DFT results

formula & theory & volume [A^3/atom] & lab value \\
\hline
ε-ferric oxide & r2SCAN+U & 10.7 & volume 10.56 Å³/atom (diffraction) \\